First-principles data

Task: estimate the PET-OMAD-S (machine-learned potential) result for Mg4IrPtAl2 in P-6m2 (at 6 GPa).
Answer: atomic volume 16 Å³/atom

Task: estimate the r2SCAN result for high-temperature La2WO6 (biaxial ε∥ = -2.25%, (001) plane).
Answer: softest optical mode frequency at q = 0 (negative if unstable) 39.62 1/cm, direction-averaged optical dielectric constant 4.352 and directionally averaged long-wavelength refractive index 2.086

Task: estimate the PBEsol result for Ge3 Ni2 Si1 in Aem2, no. 39 (under 3 GPa pressure).
Answer: DOS within ~0.4 eV of EF 0.348 states/eV per atom

Task: estimate the PET-MAD-S 1.6 (machine-learned potential) result for Hf1 Si1 Te1 in P4/nmm, no. 129 (fixed HfSiSe cell).
Answer: bulk modulus K 140 GPa

Task: estimate the r2SCAN result for As2Sb2Se3Te3 in Imm2.
Answer: atomic volume 27 Å³/atom

Task: estimate the BEEF-vdW result for Ca2 Co1 Ni3 P4 in P-4m2, no. 115.
Answer: total magnetic moment per atom 0.1 Bohr magnetons per atom

Q: What does PBEsol give for Ca1 Ge1 Pd1 in P2_1/c, no. 14 (fixed CaPdSi cell)?
A: The Debye temperature from elastic wave velocities is 282.3 K.

Task: estimate the PBEsol result for Pr1 Rb1 Se2 in R-3m, no. 166.
Answer: atomic volume 32 Å³/atom
Experiment gives Pr1 Rb1 Se2 (R-3m) a volume of 32.34 Å³/atom (153 K, diffraction).

Task: estimate the HSE06@PBE result for GaBAs2 in Cm.
Answer: calculated band gap 0.9 eV

Task: estimate the rVV10 result for MnGeCl4 in C2/m (remark: doubtful).
Answer: electron effective mass m* 2.18 m_e

Q: What does LDA give for 6H-SiC in P6_3mc, no. 186 (under +1.8% shear between [11-20] and [1-100])?
A: The mh* (harmonic average over directions) is 0.732 m_e.
In the lab, SiC (6H, P63mc) shows a hole mass of 1 m_e (p-type, Hall measurements).

Q: What does HSE06+D3(BJ) give for C3HClO3 in P2_1/c, no. 14?
A: The calculated smallest direct gap is 5.886 eV.

Task: estimate the LDA result for Na1 O3 Ru1 in P2_1/m, no. 11.
Answer: DOS within ~0.2 eV of EF 0.626 states/eV per atom and largest atomic spin magnetic moment 0.018 Bohr magnetons

Q: What does r²SCAN+D3(BJ) give for C13H10N4Te5 in C2, no. 5?
A: The atomic volume is 15 Å³/atom.

Q: What does LAK give for Hf2 O6 Pb1 Sr1 in P4/mmm, no. 123 (under 6 GPa pressure)?
A: The atomic volume is 14 Å³/atom.

Task: estimate the MS-B86bl result for Co3 Ni1 in I4/mmm, no. 139 (+2% [110] uniaxial strain).
Answer: total magnetic moment per atom 1.5 Bohr magnetons per atom

Task: estimate the PBEsol result for C5 Si4 W1 in P3m1, no. 156.
Answer: atomic volume 11 Å³/atom

Q: What does MACE-MPA-0 (machine-learned potential) give for Ni1 Pd1 Pt1 Si3 Zr3 in P-62m, no. 189 (remark: without LO-TO splitting)?
A: The top zone-centre optical mode is 300 1/cm.

Task: estimate the PET-OMat-S (machine-learned potential) result for Ba5Mg in P4/mmm (remark: without LO-TO splitting).
Answer: top zone-centre optical mode 145 1/cm

Q: What does MACE-MPA-0 (machine-learned potential) give for TaWMo2C4 in P3m1?
A: The shear modulus (VRH average) is 151.4 GPa, the modulus of elasticity (Hill average) is 402.1 GPa, the elastic modulus C11 is 609.6 GPa, the elastic modulus C12 is 257.3 GPa, the elastic modulus C13 is 266.4 GPa and the elastic modulus C33 is 724.7 GPa.

Q: What does r2SCAN give for VPt3Se4Te4 in P3m1 (spins ferromagnetic)?
A: The total magnetic moment per atom is 0.1 Bohr magnetons per atom.

Q: What does AM05 give for EuGe2-type BaSi2 (+1.6% [11-20] uniaxial strain)?
A: The calculated band gap is 0.0 eV.
Measurements on unstrained BaSi2 (orthorhombic) find a band gap of 1.3 eV (polycrystal, resistivity vs temperature).

Task: estimate the HSE06 result for Au1 Br4 Cl2 Cs2 Cu1 in I4/mmm, no. 139 (-3% [100] uniaxial strain).
Answer: electron effective mass m* 0.45 m_e

Q: What does r²SCAN+D3(BJ) give for Al2 Li2 Se3 Te1 in Pm, no. 6?
A: The mh* (harmonic average over directions) is 0.480 m_e.